Calculated properties

We ran MACE-MPA-0 (machine-learned potential) on Ti2HfCN2 (space group I4/mmm, no. 139) (under uniaxial strain of -4.5% in the [001] direction) and found that its volume is 10.3 Å³ per atom. When MgCdS2 (space group R-3m, no. 166) is calculated with GGA-PBE, the volume is 19.4 Å³ per atom. When AgInBr2I2 (space group P2/m) is calculated with MACE-MPA-0+D3(BJ) (machine-learned potential), the volume is 31.5 Å³ per atom. When K2WCl6 (space group Fm-3m) is calculated with GGA-PBE, the volume is 27.5 Å³ per atom. When Hf7ZrN8 (space group P-6m2, no. 187) (+1% (10-10) biaxial strain) is calculated with GGA-PBEsol, the volume is 11.6 Å³ per atom. When InGa2AlSb4 (space group R3m) (+3% biaxial strain in the (0001) plane) is calculated with GGA-PBEsol, the volume is 31.6 Å³ per atom. When NaGa2 (space group I4/mmm, no. 139) is calculated with MACE-MPA-0 (machine-learned potential) (remark: doubtful: it relaxed to a cell whose proportions differ from the given one's by over 8%), the volume is 21.0 Å³ per atom. When Hg4Se3S (space group P-43m, no. 215) is calculated with PBE+D3(BJ), the volume is 28.8 Å³ per atom. When GeSi7 (space group Amm2, no. 38) (-1% (100) biaxial strain) is calculated with GGA-PBEsol, the volume is 20.2 Å³ per atom. When Y2CaS4 (space group Fd-3m) is calculated with PET-OMAD-S+D3(BJ) (machine-learned potential), the volume is 25.4 Å³ per atom. When WRuO4 (space group Cmmm, no. 65) is calculated with GGA-PBEsol, the volume is 10.7 Å³ per atom. When PbSnO2 (space group Cmc21, no. 36) (at 1.5 GPa) is calculated with DFT-LDA, the volume is 16.4 Å³ per atom. When Fe3Co4 (space group R-3m) (+1.6% uniaxial strain along [11-20]) is calculated with SevenNet-0 (machine-learned potential), the volume is 11.4 Å³ per atom. When Ti6VC2N5 (space group R3m) (+0.5% biaxial strain in the (0001) plane) is calculated with GGA-PBEsol, the volume is 9.4 Å³ per atom. When half-Heusler LuNiSb is calculated with GGA-PBE, the volume is 20.7 Å³ per atom. In experiments on it, the volume is 20.04 Å³/atom (diffraction). We ran DFT-LDA on Mg2SnSiN4 (space group I-4, no. 82) (under uniaxial strain of +0.75% in the [100] direction) and found that its volume is 12.0 Å³ per atom.